DFT results

Task: estimate the DFT-r2SCAN result for MgHfF6 (P-31c).
Answer: ρ 5.017 g/cm3, nearest-neighbor distance averaged over all atoms 1.980 Å, a-axis lattice constant 5.064 Å and c-axis length 9.444 Å

Q: What does HSE12+SOC give for stannite Cu2HgGeS4 (I-42m)?
A: The calculated minimum vertical band gap is 1.607 eV.
Experiment gives Cu2HgGeS4 (high-temperature orthorhombic, Pmn21) a band gap of 1.6 eV.

Task: estimate the AK13 result for C22H12N2O2S (P-1) (remark: doubtful).
Answer: direction-averaged hole mass m_h (harmonic mean) 9.280 mₑ

Q: What does DFT-PBEsol give for SnZnGe2O6 (R3) (R3 order with 29% unlike pairs) (remark: doubtful: the gap is so narrow that the bands may be crossed or inverted)?
A: The calculated bandgap is 0.13 eV.

Q: What does MACE-MPA-0 (machine-learned potential) give for PuSi3 (Pm-3m) (remark: not the ground state)?
A: The G_VRH is 79.76 GPa, the Hill Young's modulus E_H is 182.8 GPa, the elastic stiffness c11 is 184.9 GPa, the elastic stiffness c12 is 36.64 GPa, the elastic stiffness c44 is 83.75 GPa and the Poisson's ratio (Voigt–Reuss–Hill average) is 0.146.

Q: What does mBJ give for C2F6Hg2O6S2 (P-1) (at 6 GPa)?
A: The calculated bandgap is 4.38 eV.

Task: estimate the DFT (LDA) result for Mg6Cd2Zn4Te3S9 (Pm) (remark: doubtful: it includes the strain energy of another functional's geometry).
Answer: formation energy -0.91 eV per atom

Task: estimate the RPA@PBEsol result for L12 Mn3Ge (remark: doubtful: it includes the strain energy of another functional's geometry).
Answer: formation energy -0.07 eV per atom

Q: What does DFT-r2SCAN give for Mo3Ru2Ni (P-6m2)?
A: The bulk modulus K is 275 GPa.

Q: What does DFT-r2SCAN give for CdPb2Sn3Te5Se (Cm) (remark: doubtful: the gap is so narrow that the bands may be crossed or inverted)?
A: The calculated minimum vertical band gap is 0.771 eV.

Q: What does DFT-r2SCAN give for Cd7S5SeTe (R3m)?
A: The volume per atom is 21.8 A^3/atom.

Q: What does DFT-PBEsol give for Mg2SiO4 (I4/mmm)?
A: The bulk modulus K is 195 GPa.
As measured, Mg2SiO4 (Pnma) has a bulk modulus of 128.8 GPa (ultrasonic).

Q: What does DFT-r2SCAN give for Nb2WCo4Cu (Pmmm)?
A: The formation energy is 0.12 eV per atom.

Q: What does DFT (LDA) give for ScCuSe2 (R-3m)?
A: The effective mass of electrons is 0.70 mₑ.

Q: What does DFT-PBEsol give for NpRh2Ge2 (I4/mmm)?
A: The a-axis lattice constant is 4.048 Å, the c-axis length is 10.43 Å, the ρ is 11.43 g/cm3, the nearest-neighbor distance averaged over all atoms is 2.573 Å, the smallest first-neighbour distance of neptunium is 3.125 Å and the maximum distance from Np to its first-shell neighbors is 3.300 Å.

Task: estimate the DFT-PBEsol result for Fe5Pt6Pd (Cmmm) (ferromagnetic order).
Answer: magnetic moment per atom 1.41 μ_B/atom

Q: What does MACE-MPA-0 (machine-learned potential) give for Nb4Al3Mo2 (P-3m1)?
A: The bulk modulus K is 195 GPa.

Q: What does TASK give for SrCrF4 (I4/mcm) (spins ferromagnetic)?
A: The magnetic moment per atom is 0.67 μ_B/atom.

Q: What does MACE-MPA-0 (machine-learned potential) give for Pt3Mg (I4/mmm)?
A: The formation energy is -0.50 eV per atom.
As measured, Pt3Mg (Pm-3m) has a formation enthalpy of -178 kJ/mol, or -0.4612 eV/atom (powder, 298 K, solution calorimetry in tin).

Task: estimate the rVV10 result for XeC2O4F2 (C2/m) (-4.5% biaxial strain in the (100) plane, other dimensions held) (remark: doubtful).
Answer: direction-averaged hole mass m_h (harmonic mean) 3.201 mₑ

Q: What does HISS give for Ni5GeAs (P4/mmm)?
A: The D(E) averaged from about 0.2 eV below to about 0.2 eV above E_F is 0.324 states/eV per atom.

Task: estimate the GFN1-xTB (tight binding) result for NbSi5C6 (P-4m2).
Answer: volume per atom 11.7 A^3/atom

Task: estimate the DFT-r2SCAN result for TeF6 (Im-3m) (at 6 GPa).
Answer: calculated bandgap 5.94 eV

Task: estimate the SCAN result for Re3Ir (Pm-3m) (under biaxial strain of +2% in the (001) plane).
Answer: volume per atom 14.4 A^3/atom

Q: What does DFT-r2SCAN give for GaSiO3 (P-31m)?
A: The direction-averaged hole mass m_h (harmonic mean) is 0.604 mₑ.

Q: What does PBEsol+DMFT give for MnCu4Hg5 (P4/mmm) (+1.2% biaxial strain in the (001) plane)?
A: The largest local d moment surviving at long times in the paramagnet is 3.638 Bohr magnetons and the largest equal-time local magnetic moment of any d shell is 3.728 Bohr magnetons.

Q: What does DFT-r2SCAN give for Y3Sc3RhPbSi (P-6) (-3.6% biaxial strain in the (0001) plane) (remark: doubtful: the average over energy may be far from the value at the Fermi level itself, and can even change the other way)?
A: The D(E) averaged from about 0.2 eV below to about 0.2 eV above E_F is 0.971 states/eV per atom.

Q: What does EAM (force field) give for Pt4NiCu5 (C2/m)?
A: The volume per atom is 12.3 A^3/atom.

Q: What does PET-OMat-S+D3(BJ) (machine-learned potential) give for MgCuAlTe3 (Cm)?
A: The bulk modulus K is 50 GPa.

Task: estimate the GW (G0W0@PBE) result for TiGeO4 (Cmmm) (fixed SnGeO4 cell).
Answer: calculated bandgap 2.33 eV

Q: What does PET-OMat-S (machine-learned potential) give for Ba6Re2N6O (R-3) (under biaxial strain of -1.6% in the (0001) plane)?
A: The strain energy per atom is 4.703 meV/atom and the ⟨σ_∥⟩ (tension positive) is -2.159 GPa.

Task: estimate the DD-r2SCANH result for C10H16N2O3Se4 (C2/c) (fixed C10H16N2O3S4 cell).
Answer: calculated bandgap 4.36 eV